First-principles data

According to DFT-PBEsol, rutile-type ruthenium(IV) oxide has a cell volume per atom of 10.3 Å³ per atom. In the lab, it shows a volume of 10.45 Å³/atom (diffraction). At the LAK level, InN (P63/mmc) shows a cell volume per atom of 13.4 Å³ per atom. As measured, InN (P63mc) has a volume of 15.39 Å³/atom (diffraction). According to DFT-PBEsol, Mo3Ti3C4Si2 (P3m1, trigonal) (+1.6% biaxial strain in the (0001) plane) has a cell volume per atom of 11.9 Å³ per atom. According to SCAN, cubic bismuth tetroxide has a cell volume per atom of 13.5 Å³ per atom. As measured, BiO2 (P21/m) has a volume of 23.80 Å³/atom (298 K, diffraction).